Simulation summary

monoclinic La$_2$Ba$_2$O$_5$ (space group No. 14) by hybrid DFT (HSE06) → volume 18.1 Å3/atom
tetragonal HgNa$_2$GeTe$_4$ (space group No. 121) by DFT (r2SCAN) → volume 30.4 Å3/atom
orthorhombic AgCu$_7$ (space group No. 47) by DFT (r2SCAN) → volume 12.2 Å3/atom
monoclinic BiTeS (space group No. 12) by r2SCAN+rVV10 → volume 31.1 Å3/atom
hexagonal CuYSi (space group No. 194) by DFT (PBEsol) → volume 18.0 Å3/atom [expt.: volume = 18.49 Å³/atom (diffraction)]
orthorhombic La$_2$SiP (space group No. 63) by DFT-LDA → volume 25.7 Å3/atom
ErBiO3 (space group R3c) by hybrid DFT (HSE06) → volume 16.0 Å3/atom
monoclinic Pd$_5$Ge (space group No. 12) by r2SCAN+rVV10 → volume 14.7 Å3/atom
rhombohedral Ir$_8$YSr$_3$ (space group No. 160) by DFT (r2SCAN) → volume 18.7 Å3/atom
Sr2MnTiO5 (space group Ima2) by r2SCAN+U → volume 13.7 Å3/atom
orthorhombic Ni$_2$Y$_3$Ge$_3$ (space group No. 63) by DFT (r2SCAN) → volume 19.0 Å3/atom
orthorhombic Ru$_3$Er$_2$Si$_5$ (space group No. 72) by DFT (r2SCAN) → volume 16.0 Å3/atom
TlVO3 (space group Pbcm) by hybrid DFT (HSE06) → volume 17.6 Å3/atom
tetragonal Pd$_4$LaTe$_2$ (space group No. 136) by DFT (r2SCAN) → volume 20.3 Å3/atom
rhombohedral Be$_3$Ta (space group No. 166) by DFT (r2SCAN) → volume 10.4 Å3/atom
rhombohedral Y$_8$C$_3$OS$_4$ (space group No. 166) by DFT (r2SCAN) → volume 18.5 Å3/atom
Bi4CdTe7 (space group P-3m1) by HSE06+D3 → volume 31.4 Å3/atom
Tm(SeO3)F (space group P21/c) by r2SCAN+rVV10 → volume 12.7 Å3/atom
W2O3I4 (space group C2/m) by r2SCAN+rVV10 → volume 26.5 Å3/atom
ScHfTi6N8 (space group Fm-3m) by DFT (r2SCAN) → volume 10.0 Å3/atom
monoclinic Sn$_2$Li$_2$Se$_3$ (space group No. 12) by r2SCAN+rVV10 → volume 23.8 Å3/atom
arsenopyrite-type RhP$_2$ (space group No. 14) by DFT (r2SCAN) → volume 15.1 Å3/atom
NdCo2In (space group Pmma) by DFT (r2SCAN) → volume 19.4 Å3/atom
monoclinic MoTi$_5$N$_6$ (space group No. 12) by DFT (r2SCAN) → volume 9.6 Å3/atom
orthorhombic Pb$_3$CdTm$_2$ (space group No. 65) by DFT (r2SCAN) → volume 26.3 Å3/atom
Zr2Zn (space group I4/mcm) by DFT (r2SCAN) → volume 20.0 Å3/atom
chalcopyrite In$_{0.5}$Ga$_{0.5}$P by HSE06+D3 → volume 22.1 Å3/atom
tetragonal MoTi$_2$Ge$_2$ (space group No. 127) by DFT (PBEsol) → volume 15.2 Å3/atom
SmMgAl₄ (space group F4̄3m) by DFT (r2SCAN) → volume 19.9 Å3/atom
cubic Pt$_2$Te (space group No. 225) by r2SCAN+rVV10 → volume 20.0 Å3/atom
hexagonal Ni$_{13}$Fe$_3$ (space group No. 187) by DFT (r2SCAN) → volume 10.8 Å3/atom
alpha-CoI$_2$ by r2SCAN+rVV10 → volume 30.6 Å3/atom